At the PBEsol level, Mg3ZnN2O [P4/mmm, no. 123] (remark: without LO-TO splitting) shows a top zone-centre optical mode of 738 cm-1.

At the MACE-MPA-0 (machine-learned potential) level, BaTa2O6 [C2/m] shows a Voigt–Reuss–Hill shear modulus of 43.86 GPa, a modulus of elasticity (Hill average) of 112.5 GPa, a Poisson's ratio (Hill) of 0.282, a v_L (polycrystal) of 4.612 km s⁻¹, a transverse wave speed c_T in a polycrystalline solid of 2.539 km s⁻¹ and a Θ_D (elastic) of 333.4 K.

According to HSE06, BeZnSeTe [Pmm2] (-3% biaxial strain in the (010) plane) has a computed minimum direct energy gap of 1.919 eV.

At the revPBE0 level, As3N5 [C2/c] shows a computed energy band gap of 4.20 eV.

At the HSE06 level, Sn3S (tin sulfide) [Pmm2, no. 25] shows a computed energy band gap of 0.00 eV.

At the AM05 level, Ba2SnTe3 [C2/c] (+1.5% biaxial strain in the (001) plane, other dimensions held) shows a m_h* (harmonic average over directions) of 1.116 mₑ.

At the rVV10 level, C7H4BrNS [P21] shows a lowest q = 0 optical phonon frequency ν_opt (minus sign if imaginary) of 33.05 cm-1.

According to PBEsol, the Fe-Ir-Ga compound FeIr2Ga3 [P4/mmm, no. 123] has a lowest q = 0 optical phonon frequency ν_opt (minus sign if imaginary) of 70.49 cm-1.

According to MACE-MPA-0+D3(BJ) (machine-learned potential), GeBr3 [R-3, no. 148] has a mean atomic volume of 36.4 Å³ per atom.

According to vdW-DF2, ordered In0.5Ga0.5Te0.75S0.25 [Cmmm, no. 65] (remark: doubtful: it includes the strain energy of another functional's geometry) has a heat of formation of -0.36 eV per atom.

At the GLLB-SC level, ZnS (zinc sulfide) [P6_3mc, no. 186] (+1.2% uniaxial strain along [11-20]) shows a computed minimum direct energy gap of 3.590 eV. As measured, unstrained ZnS (cubic, F-43m) has a band gap of 3.8 eV (single crystal).

According to r²SCAN, Hf2N2O [C2/m, no. 12] (+1% biaxial strain in the (001) plane) has an a-axis lattice constant of 13.73 Å, a cell parameter along the b axis of 3.271 Å, a c-axis length of 8.077 Å, a density ρ of 11.21 g/cm³, an average distance from each atom to its closest neighbor of 2.121 Å and a minimum first-shell distance around Hf of 2.050 Å.

At the PBEsol level, Rb2Ag2HfSe4 [C222] (on the lattice of Rb2Ag2HfS4) shows a bulk modulus B_0 of 40 GPa.

According to HSE06+D3(BJ), AsS [C2/c, no. 15] (at 3 GPa) has a computed energy band gap of 1.63 eV. Experiment gives AsS (P21/c) at ambient pressure a band gap of 2.4 eV (single crystal, photoconductivity threshold).

According to PBE0, HgZnSSe [R3m] has a computed minimum direct energy gap of 1.424 eV.

At the PBEsol+D3(BJ) level, Na3PTe4 [Pmn2_1, no. 31] (remark: doubtful: it includes the strain energy of another functional's geometry) shows a heat of formation of -0.40 eV per atom.

At the LDA level, PbSn2S3 (lead tin sulfide) [P-3m1, no. 164] (-2.25% uniaxial strain along [1-100]) shows a computed energy band gap of 0.00 eV.

According to r²SCAN, BaAgN (barium silver nitride) [C2/c, no. 15] has a density ρ of 6.301 g/cm³, an average distance from each atom to its closest neighbor of 2.323 Å, an a-axis lattice constant of 15.28 Å, a cell parameter along the b axis of 5.825 Å, a c-axis length of 9.504 Å and a lattice angle β of the conventional cell of 104.3 degrees.

At the PET-MAD-S 1.6 (machine-learned potential) level, the Ag-In compound Ag3In5 [Pmmm, no. 47] shows a Voigt–Reuss–Hill shear modulus of 6.59 GPa, a modulus of elasticity (Hill average) of 18.97 GPa, a Poisson's ratio (Hill) of 0.438, a v_L (polycrystal) of 2.642 km s⁻¹, a transverse wave speed c_T in a polycrystalline solid of 0.875 km s⁻¹ and a Θ_D (elastic) of 106.4 K.

At the PBEsol level, NaScO2 [R-3m] shows a computed energy band gap of 1.90 eV.

At the PBEsol level, the Ru-Rh-Ni compound RuRh4Ni5 [P3m1, no. 156] shows a heat of formation of 0.10 eV per atom.

At the PBEsol level, LuTlSe2 (lutetium thallium selenide) [R-3m, no. 166] shows an elastic constant C33 of 84.37 GPa, an elastic constant C44 of 32.19 GPa, a Poisson's ratio (Hill) of 0.253, a v_L (polycrystal) of 3.172 km s⁻¹, a transverse wave speed c_T in a polycrystalline solid of 1.824 km s⁻¹ and a Θ_D (elastic) of 201.5 K.

According to PBEsol, the Mg-La-Nd-Cu compound Mg4La2NdCu4 [Immm, no. 71] (remark: doubtful: the cells may be in different spin or electronic states, so their differences needn't come from the stated change) has a net spin moment of 0.34 μB per atom.

According to PET-OMat-S (machine-learned potential), the Au-Pd-Sn compound Au3PdSn3 [R-3, no. 148] has an elastic constant C44 of 9.74 GPa, a Poisson's ratio (Hill) of 0.434, a v_L (polycrystal) of 2.528 km s⁻¹, a transverse wave speed c_T in a polycrystalline solid of 0.862 km s⁻¹ and a Θ_D (elastic) of 102.0 K.

At the r²SCAN level, the Rh-Ag compound Rh7Ag [Fm-3m, no. 225] (+2.4% biaxial strain in the (001) plane) shows a density ρ of 11.93 g/cm³, an average distance from each atom to its closest neighbor of 2.711 Å, a minimum first-shell distance around Rh of 2.711 Å, a maximum first-shell bond length around rhodium of 2.777 Å and a relative change in the (001) interplanar spacing of -2.550 %.

According to PBEsol+U, Ni2GeO4 [Fd-3m] has a largest local magnetic moment (spin contribution) of 1.730 μ_B. Experimentally, Ni2GeO4 (Fd-3m) has an ordered moment of 2.2 μB (cubic, for Ni, 4.2 K).

At the r²SCAN level, Co2Se3 (cobalt selenide) [P2_1/m, no. 11] (-0.5% uniaxial strain along [001]) shows a maximum first-shell bond length around cobalt of 2.777 Å.

According to r²SCAN, ordered Sc4As0.5P0.5Bi3 [Immm, no. 71] has a mean atomic volume of 25.2 Å³ per atom.

At the rVV10 level, Y3CoAl3Si2 [P-62m] shows an elastic constant C33 of 179.7 GPa, an elastic constant C44 of 97.37 GPa, a Poisson's ratio (Hill) of 0.202, a v_L (polycrystal) of 6.480 km s⁻¹, a transverse wave speed c_T in a polycrystalline solid of 3.962 km s⁻¹ and a Θ_D (elastic) of 488.3 K.

According to PET-MAD-S 1.6 (machine-learned potential), RaMgSbH [P3m1, no. 156] has a lowest q = 0 optical phonon frequency ν_opt (minus sign if imaginary) of 71.97 cm-1.

According to SOGGA, Ni3AuO (nickel gold oxide) [Pm-3m, no. 221] (remark: without LO-TO splitting) has a top zone-centre optical mode of 535 cm-1.

At the r²SCAN level, Pb2YNbO6 (lead yttrium niobium oxide) [C2/m, no. 12] (+2.4% biaxial strain in the (001) plane) shows a mean atomic volume of 14.7 Å³ per atom.